With PBE+D3(BJ), we obtain for PtTe2 [P-3m1] a volume of 24 Å³ per atom. Experimentally, it has a volume of 24.43 Å³/atom (diffraction).

Calculations on Mn6Pt5Cu [Pmmm] with DFT-PBE yield a volume of 15 Å³ per atom.

Calculations on trigonal magnesium cadmium zinc oxide MgCdZn2O4 [P3m1] (under uniaxial strain of +1% in the [11-20] direction) with PET-OMAD-S (machine-learned potential) yield a volume of 13 Å³ per atom.

With DFT-PBEsol, we obtain for Na2Zn2CSe [P4mm] (+1.2% uniaxial strain along [001]) a volume of 17 Å³ per atom.

Calculations on monoclinic NbMo3 intermetallic [C2/m] (ordered, space group Immm) with DFT-PBEsol yield a volume of 16 Å³ per atom.

Calculations on 4H-SiC [P6_3mc] (+1.5% equibiaxial strain in (0001)) with DFT-r2SCAN yield a volume of 11 Å³ per atom. Experiment gives unstrained SiC (24-layer polytype, R3m) a volume of 10.37 Å³/atom (diffraction).

Calculations on Co2Au3In3 [P3m1] with rVV10 yield a volume of 22 Å³ per atom.

Calculations on Pb5SSeTe3 [I4mm] (+1.6% uniaxial strain along [001]) with DFT (LDA) yield a volume of 30 Å³ per atom.

Calculations on rhombohedral magnesium zinc tin oxide MgZnSn2O6 [R3] (-1.2% equibiaxial strain in (0001)) with DFT-PBEsol yield a volume of 11 Å³ per atom.

With DFT-r2SCAN, we obtain for monoclinic YScSi2O7 [C2/m] (C2 atomic arrangement with 67% mixed pairs) a volume of 12 Å³ per atom.

With MACE-MPA-0 (machine-learned potential), we obtain for orthorhombic RuOS [Cmmm] (remark: doubtful: it relaxed to a cell whose proportions differ from the given one's by over 8%) a volume of 14 Å³ per atom.

Calculations on orthorhombic B2NAs [Cmm2] with PBE+D3(BJ) yield a volume of 14 Å³ per atom.

With MACE-MPA-0+D3(BJ) (machine-learned potential), we obtain for orthorhombic SiSn [Imm2] (-1.2% equibiaxial strain in (001)) a volume of 26 Å³ per atom.

With r2SCAN+rVV10, we obtain for cubic perovskite YAlO3 a volume of 10 Å³ per atom. In experiments on YAlO3 (P63/mmc), the volume is 12.34 Å³/atom (diffraction).

With DFT (LDA), we obtain for rhombohedral cadmium tin sulfide CdSnS3 [R3m] (under uniaxial strain of +1.5% in the [1-100] direction) a volume of 21 Å³ per atom.

Calculations on monoclinic indium gallium aluminum arsenide In2Ga3AlAs6 [Cm] (+1.5% equibiaxial strain in (001)) with DFT-PBEsol yield a volume of 25 Å³ per atom.

Calculations on cubic MoCo2 intermetallic [Fd-3m] with DFT-PBEsol (remark: doubtful) yield a volume of 12 Å³ per atom.

Calculations on rhombohedral magnesium cadmium telluride MgCdTe2 [R3m] with DFT-PBE yield a volume of 35 Å³ per atom.

Calculations on monoclinic zirconium molybdenum oxide ZrMoO5 [Pm] (+2% equibiaxial strain in (010)) with DFT-PBEsol yield a volume of 14 Å³ per atom.

With PET-OMAD-S (machine-learned potential), we obtain for Hf2ZrNbN4 [Cmmm] (-1.5% uniaxial strain along [001]) a volume of 11 Å³ per atom.

With DFT-PBEsol, we obtain for orthorhombic GaAlNAs [Pmm2] (under uniaxial strain of -1% in the [001] direction) a volume of 16 Å³ per atom.

With PET-OMat-S (machine-learned potential), we obtain for rhombohedral lithium tantalum osmium oxide Li2TaOsO6 [R3] (+2.4% equibiaxial strain in (0001)) a volume of 11 Å³ per atom.

Calculations on NbW3S4Se4 [Pm] (+0.75% uniaxial strain along [010]) with r2SCAN+D3(BJ) yield a volume of 20 Å³ per atom.

With SevenNet-l3i5 (machine-learned potential), we obtain for cubic rubidium tungsten oxide RbW2O6 [Fm-3m] (+1.5% equibiaxial strain in (001)) a volume of 14 Å³ per atom.

With DFT (LDA), we obtain for orthorhombic Sn2NTe [Pmm2] a volume of 22 Å³ per atom.

With DFT-PBEsol, we obtain for orthorhombic MnFe2Pd4Pt5 intermetallic [Pmm2] (under uniaxial strain of +1% in the [010] direction) a volume of 14 Å³ per atom.

Calculations on cubic magnesium manganese nitride Mg4MnN4 [P-43m] with DFT-PBEsol yield a volume of 12 Å³ per atom.

With DFT (LDA), we obtain for spinel MgGa2O4 [Fd-3m] a volume of 10 Å³ per atom.

With PET-OMat-S (machine-learned potential), we obtain for monoclinic hafnium titanium silicide HfTi7Si8 [Cm] a volume of 15 Å³ per atom.

With PET-OMAD-S+D3(BJ) (machine-learned potential), we obtain for rutile (TiO2) a volume of 10 Å³ per atom. In experiments on TiO2 (P42/mnm), the volume is 10.39 Å³/atom (diffraction).

Calculations on MoTiSe3Te [P21/m] (-0.5% uniaxial strain along [100]) with DFT (LDA) yield a volume of 21 Å³ per atom.

With DFT-PBEsol, we obtain for monoclinic Ag5NiSn2 intermetallic [Pm] (+0.5% equibiaxial strain in (100)) a volume of 17 Å³ per atom.